Simulation summary

[DFT-PBEsol] LuTaS4 (lutetium tantalum sulfide) in C2/c: calculated band gap E_g = 0.2 eV
[DFT (LDA)] α-TiAu: enthalpy of formation = -0.5 eV/atom
[HSE06+D3] Ga2PbBr6 (gallium lead bromide) in R3, -4.5% (0001) biaxial strain: calculated band gap E_g = 3.7 eV
[r²SCAN+rVV10] GeSbTe3 in R3m, under uniaxial strain of -0.8% in the [1-100] direction: lowest zone-center optical phonon frequency (negative if imaginary) = 40.20 cm-1
[r²SCAN+D3(BJ)] Bi4Te4SeS in P2/m (remark: without LO-TO splitting): maximum zone-center phonon frequency (no LO-TO splitting) = 184 cm-1
[DFT-HSE06] coesite (SiO2), +2.4% (100) biaxial strain: calculated band gap E_g = 7.5 eV [measured: unstrained SiO2 (phase not stated): band gap 8.6 eV]
[PET-OMat-S (machine-learned potential)] CuHg2GaTe3S in Cm: bulk modulus = 43 GPa
[DFT-PBEsol] EuAs2O4I in P4/mmm: calculated density = 6.543 g/cm³, nearest-neighbor distance averaged over all atoms = 2.249 angstrom, a-axis lattice constant = 3.679 angstrom, lattice parameter c = 9.238 angstrom, ⟨d⟩ from the As site to its 4 NNs = 2.029 angstrom
[DFT-PBEsol] intermetallic Zr6WPt in I4/mmm, 1.5 GPa: V/N = 20 Å³ per atom
[optB88-vdW] InB4N3P2 in Imm2: calculated smallest direct gap = 1.291 eV
[DFT-PBEsol] InAl4N5 in I-4: θ_D from the mean sound velocity = 720.9 K
[DFT (LDA)] BaGa2Te4 in Cccm: calculated band gap E_g = 0.2 eV
[vdW-DF-cx] Mg2Nb2O7 (magnesium niobium oxide) in C2/m (remark: doubtful: it includes the strain energy of another functional's geometry): enthalpy of formation = -2.9 eV/atom
[PET-MAD-S 1.6 (machine-learned potential)] SrMgZn2Ge2 (strontium magnesium zinc germanide) in P-3m1: lowest zone-center optical phonon frequency (negative if imaginary) = 68.90 cm-1
[DFT-r2SCAN] In2Au3P5 (indium gold phosphide) in R3m: lowest zone-center optical phonon frequency (negative if imaginary) = 11.03 cm-1
[DFT-r2SCAN] MgLaSn in P4/nmm: ρ_ab (phonon-limited, 300 K) = 76.21 micro-ohm cm, c-axis electron-phonon resistivity at 300 K = 138.2 micro-ohm cm, dimensionless electron–phonon coupling λ_el-ph = 0.484, conduction-electron mean free path at 300 K = 3.262 nm
[DFT-HSE06] wurtzite ZnS, shear strain of +4.5% between the [1-100] and [0001] directions: calculated band gap E_g = 3.3 eV [measured: unstrained ZnS (2H, P63mc): band gap 3.91 eV (2 K, gap at Gamma)]
[DFT-HSE06] ScInGaN3 (scandium indium gallium nitride) in P3m1: calculated smallest direct gap = 2.889 eV
[DFT-HSE06] LiAg3I4 (lithium silver iodide) in I-42m: calculated smallest direct gap = 3.087 eV
[DFT (LDA)] MgGa2Se4 in I-42m, on the lattice of MgAl2Se4: calculated smallest direct gap = 1.070 eV [measured: unstrained MgGa2Se4 (defect chalcopyrite-like, tetragonal, I-4): band gap 2.96 eV (powder, 300 K, UV-Vis-NIR diffuse reflectance)]
[PET-OMat-S (machine-learned potential)] BaSrH3Cl in C2/m: lowest zone-center optical phonon frequency (negative if imaginary) = 66.05 cm-1
[PET-MAD-S 1.6 (machine-learned potential)] Zr2Ti3VC6 in P4/mmm: bulk modulus = 226 GPa
[DFT-PBEsol] InNiF6 (indium nickel fluoride) in R-3, under uniaxial strain of +3% in the [0001] direction: electronic DOS in a window of about ±0.2 eV centered on the Fermi energy = 0.473 states/eV per atom, spin polarization around the Fermi energy = 99.98 %, maximum atom-resolved spin moment = 0.796 μB
[DFT-PBEsol] rhombohedral BiFeO3 in R3c, +1% (10-10) biaxial strain (remark: without LO-TO splitting): maximum zone-center phonon frequency (no LO-TO splitting) = 559 cm-1 [measured: unstrained BiFeO3 (rhombohedral R3c): highest zone-centre phonon 525 cm⁻¹ (bulk sample, E mode, Raman spectroscopy)]
[DFT-HSE06] intermetallic CoW in Pm-3m (remark: not the ground state): calculated band gap E_g = 0.0 eV
[DFT-PBEsol] Mg4ZnO5 (magnesium zinc oxide) in I4/m, +0.5% (100) biaxial strain: V/N = 9 Å³ per atom
[HSE12s] YTaGa in P4/nmm: electronic DOS in a window of about ±0.2 eV centered on the Fermi energy = 0.388 states/eV per atom
[DFT-PBEsol] AgGe in Cmcm: V/N = 18 Å³ per atom
[DFT-r2SCAN] IrSi2 in Pnnm (remark: without LO-TO splitting): maximum zone-center phonon frequency (no LO-TO splitting) = 471 cm-1
[MS0] ZnPdAu6 in I4/mmm, on the lattice of CdPdAu6 (remark: doubtful): electronic DOS in a window of about ±0.2 eV centered on the Fermi energy = 0.331 states/eV per atom
[PET-OMAD-S (machine-learned potential)] SrPdAs (strontium palladium arsenide) in P6_3/mmc: lowest zone-center optical phonon frequency (negative if imaginary) = 61.26 cm-1
[SCAN+rVV10] RbKAu2SeS in Amm2, +0.5% biaxial strain in the (001) plane: V/N = 29 Å³ per atom